First-principles data

We ran PBEsol on Bi substituting for Sc (11-fold site) in Sc4TeSe (space group P21/m) (1 in 16) and found that its mean density of states in a window of roughly ±0.4 eV centred on E_F is 0.947 states/eV per atom.
When cubic cesium fluorosilicate (space group Fm-3m, #225) is calculated with GW (G₀W₀@r2SCAN), the calculated largest E_g near the Fermi energy is 11.29 eV and the calculated gap between the highest occupied and lowest unoccupied levels is 11.29 eV.
When the (110) surface of Ti3Cu (space group P4/mmm) (8.1 Å film) is calculated with PBEsol, the specific surface energy is 2.04 J m-2.
We ran r2SCAN+SOC on hexagonal IrBa₃C₃N₃ (0001) (space group P6₃/m, #176) (8.6 Å thick) and found that its specific surface energy is 0.61 J m-2.
We ran r2SCAN+rVV10 on Si substituting for Ge in YNi2GeP (space group I4mm) (1 in 5) and found that its substitution energy is -0.49 eV.
We ran r2SCAN on Hf3Ti2C2N3 (space group R-3m) and found that its length of lattice vector a is 3.161 angstrom and its c is 38.56 angstrom.
When the (100) surface of HgS (space group Pmmn) (8.4 Å film) is calculated with sX-LDA, the electron affinity χ is 4.96 eV.
We ran HSE06 on a (001) surface slab of W₅V₂ (≈14-Å-thick layer, film plane {310} in the underlying cubic frame, outermost W exchanged for Ta) and found that its electron work function is 3.68 eV.
We ran HSE06 on an atomically thin sheet of rhombohedral Sn₂Te₃ (space group R-3m, #166) (2L) (remark: doubtful) and found that its mean density of states in a window of roughly ±0.2 eV centred on E_F is 0.440 states/eV per atom.
We ran PBEsol on scheelite scandium vanadate (001) (5.3 Å thick) and found that its specific surface energy is 0.58 J m-2.
We ran HSE06 on the (101) surface of Ti5Zn4Al (space group P4/mmm) (8.3 Å film) (remark: doubtful: it includes the strain energy of another functional's geometry) and found that its specific surface energy is 2.07 J m-2.
When Mg2La3Pt2AuIn (space group Amm2) is calculated with r2SCAN, the calculated band-gap energy is 0.00 eV.
When tetragonal Ga₄Zn₃PtCa₂ (space group P-4m2, #115) is calculated with HSE06 (remark: doubtful), the mean density of states in a window of roughly ±0.4 eV centred on E_F is 0.324 states/eV per atom.
When tetragonal FeBaP (100) (space group P4/nmm, #129) (5.7 Å thick) is calculated with TM, the net magnetic moment μ is 0.78 Bohr magnetons per atom.
We ran HSE06 on monoclinic Hg₂PdK₂Cl₈ (space group C2/m, #12) (remark: doubtful: two programs disagree under PBEsol) and found that its c is 10.12 angstrom.
When hexagonal Ir₃Ru (0001) (space group P6₃/mmc, #194) (10.9 Å thick) is calculated with r2SCAN, the specific surface energy is 2.54 J m-2.
When a neutral sulfur monovacancy (V_{S}) (site 2 of 2) in tetragonal Li₂NaKS₂ (space group P4mm, #99) (calculated in a cell of 24 atoms) is calculated with HISS, the calculated largest E_g near the Fermi energy is 2.730 eV and the calculated gap between the highest occupied and lowest unoccupied levels is 1.049 eV.
Experimentally, BiNbO4 (P-1) has a band gap of 3.36 eV (powder, diffuse reflectance). When triclinic bismuth niobate is calculated with r2SCANh, the calculated largest E_g near the Fermi energy is 3.820 eV and the calculated gap between the highest occupied and lowest unoccupied levels is 3.820 eV.
When calcium substituting for rubidium (Ca_{Rb}) in tetragonal AgPdRb₂F₆ (space group I4/mmm, #139) (sublattice concentration 1/6) is calculated with PET-OMat-S (machine-learned potential), the substitution energy is -1.71 eV.
We ran GAM on orthorhombic ZnMg₅Ca₈ (space group Cmmm, #65) (remark: doubtful: it includes the strain energy of another functional's geometry) and found that its alloy formation enthalpy from the I4/mmm parent compounds Ca₄Mg₃ and Ca₄Zn₃ is -2.428 meV atom⁻¹.
We ran HSE06 on rhodium substituting for silicon (Rh_{Si}) in trigonal InSiTe₃ (space group P-31m, #162) (sublattice concentration 1/6) (remark: doubtful) and found that its net magnetic moment of the simulation cell (spin only) is 0.500 μ_B and its largest on-site spin moment is 0.264 μ_B.
When TiNiSi2 (space group P4/nmm) is calculated with r2SCAN, the length of lattice vector a is 3.575 angstrom, the c is 8.285 angstrom, the density ρ is 5.105 g/cm^3, the average nearest-neighbor distance is 2.440 angstrom and the closest atom–atom distance is 2.301 angstrom.
We ran LDA on a neutral lanthanum-on-tin antisite (La_{Sn}) in tetragonal Sn₂AgLa₅ (space group I4/mmm, #139) (calculated in a cell of 32 atoms) and found that its mean density of states in a window of roughly ±0.4 eV centred on E_F is 1.081 states/eV per atom.
We ran LDA on tetragonal CoZrGe (001) (space group P4/nmm, #129) (12.8 Å thick) (remark: doubtful: it includes the strain energy of another functional's geometry) and found that its specific surface energy is 1.66 J m-2.
In the lab, Ni2SiO4 (Pnma) shows an ordered moment of 2.03 μB (for Ni, 2 K, neutron powder diffraction). When cubic nickel orthosilicate (space group Fd-3m, #227) is calculated with SCAN0, the largest on-site spin moment is 1.756 μ_B.
When monoclinic Pd₂Pt₅Fe₅ (100) (space group C2/m, #12) (6.0 Å thick) is calculated with MS1, the calculated band-gap energy is 0.00 eV.
We ran r2SCAN on bismuth substituting for manganese (Bi_{Mn}) in monoclinic V₃Mn₂O₈ (space group C2/m, #12) (sublattice concentration 1/4) and found that its substitution energy is 2.34 eV.
When antimony substituting for tantalum (Sb_{Ta}) in L12 Rh₃Ta (sublattice concentration 1/8) is calculated with PBEsol, the substitution energy is 1.40 eV.
When a neutral antimony monovacancy (V_{Sb}) (next to 10 Ti) in monoclinic AuTi₁₀Sb₅ (space group C2, #5) (vs. pure elements, 32 atoms/cell) is calculated with HSE06 (remark: doubtful: it includes the strain energy of another functional's geometry), the ΔE_f is 4.50 eV.
We ran HSE06 on tetragonal CuTiHf (001) (space group P4/nmm, #129) (10.6 Å thick) (remark: doubtful: it includes the strain energy of another functional's geometry) and found that its specific surface energy is 2.73 J m-2.
We ran HSE06 on tetragonal CuAu₃ (100) (space group I4/mmm, #139) (9.9 Å thick) and found that its electron work function is 4.82 eV.
When a neutral calcium monovacancy (V_{Ca}) in tetragonal GaCa₄Sb (space group P4/mmm, #123) (vs. pure elements, 24 atoms/cell) is calculated with r2SCAN, the ΔE_f is 1.81 eV.